DFT results

crystal; symmetry; theory; volume [Å³ per atom]; lab value
Hf2WC3; Immm, No. 71; r2SCAN meta-GGA; 11.6; -
Li2Ga2C3; P-3m1, No. 164; r2SCAN+rVV10; 13.9; -
Hf3Ti3Ru8Sn2; Pm-3m, No. 221; r2SCAN+rVV10; 15.6; -
NaCu15ZnBe7Si8Te32; P1; r2SCANh; 25.6; -
TiTa5Re10N24; C2/m, No. 12; DFT (PBEsol); 10.8; -
LiCu3Rh6O12; P-31m, No. 162; r2SCAN meta-GGA; 11.6; -
Ba2SrO(O2)2; I4/mmm; r2SCAN meta-GGA; 17.0; -
Zn4PS2Br; Pmn2_1, No. 31; HSE06 hybrid DFT; 21.8; -
K2Ni2Si2O7; P-31m, No. 162; r2SCAN+U; 11.2; -
WReSi4; Cmmm, No. 65; r2SCAN meta-GGA; 13.2; -
In4SnBi2Te; Cm, No. 8; r2SCAN+rVV10; 29.0; -
germanium dioxide; R-3, No. 148; r2SCAN meta-GGA; 16.6; GeO2 (P42/mnm): volume 9.22 Å³/atom (diffraction)
Ba3Sn2RuO9; P4/mmm; r2SCAN meta-GGA; 13.7; -
FeSi22O44(PO4); P1; r2SCAN meta-GGA; 12.7; -
HgCdP4; P2_1/c, No. 14; r2SCAN+rVV10; 23.0; -
Rb2Ti3InBi4; R-3m, No. 166; r2SCAN+rVV10; 30.4; -